Gd2Ti2O5S2 (I4/mmm): calculated and measured properties

Lattice constant c. Calculations give 23.17 Å with PBE+U. In the lab it is 22.908 Å (powder X-ray diffraction refinement).

Lattice constant a. Calculations give 3.824 Å with PBE+U. In the lab it is 3.802 Å (powder X-ray diffraction refinement).

Band gap. Calculations give 1.98 eV with HSE06 and 1.16 eV with r2SCAN. Experiment gives 1.88 eV (powder, diffuse reflectance edge) and 2.1 eV (optical gap).